Task: estimate the r2SCAN meta-GGA result for Ag2CdSnSe3Te [Cm].
Answer: cell volume per atom 29 Å3/atom

Task: estimate the DFT (PBEsol) result for Mn3Ni7 [C2/m] (remark: not the ground state).
Answer: cell volume per atom 11 Å3/atom

Task: estimate the PET-OMAD-S+D3(BJ) (machine-learned potential) result for BaSrCa4P2Bi2 [I4mm].
Answer: cell volume per atom 34 Å3/atom

Q: What does TM give for Mg2Ni3Si [R-3m] (-1% uniaxial strain along [0001])?
A: The cell volume per atom is 13 Å3/atom.

Q: What does r²SCAN+D3(BJ) give for C14H12N2Se4 [P-1]?
A: The cell volume per atom is 11 Å3/atom.

Task: estimate the r2SCAN meta-GGA result for HfMnC [P-62m].
Answer: cell volume per atom 11 Å3/atom

Q: What does PET-OMat-S (machine-learned potential) give for InGa2Y3N6 [Amm2]?
A: The cell volume per atom is 15 Å3/atom.

In the lab, unstrained C5H3I2N (Fmm2) shows a volume of 16.30 Å³/atom (148 K, diffraction).
Q: What does rVV10 give for C5H3I2N [Fmm2] (uniaxial strain ε = -0.75% along [100])?
A: The cell volume per atom is 16 Å3/atom.

Q: What does HSE06 hybrid DFT give for In2ScBN4 [R3m]?
A: The cell volume per atom is 13 Å3/atom.

Task: estimate the DFT (PBEsol) result for CsCdAs3O6 [R3].
Answer: cell volume per atom 20 Å3/atom

Q: What does DFT (PBE) give for Er6CrCoGa [Immm]?
A: The cell volume per atom is 24 Å3/atom.

Measurements on CrGa (R-3m) find a volume of 13.78 Å³/atom (diffraction).
Task: estimate the DFT (PBEsol) result for CrGa [Pm-3m].
Answer: cell volume per atom 14 Å3/atom

Task: estimate the r2SCAN meta-GGA result for Cs2CrClBr5 [I4mm] (spins alternating (001) planes).
Answer: cell volume per atom 33 Å3/atom

Task: estimate the SCAN result for CaZrPb2O6 [F-43m].
Answer: cell volume per atom 15 Å3/atom

In experiments on Al (Fm-3m), the volume is 16.60 Å³/atom (diffraction).
Q: What does PET-MAD-S 1.6 (machine-learned potential) give for Al (aluminium) [Ia-3]?
A: The cell volume per atom is 23 Å3/atom.

Task: estimate the SOGGA result for RuNiPtAl [F-43m].
Answer: cell volume per atom 13 Å3/atom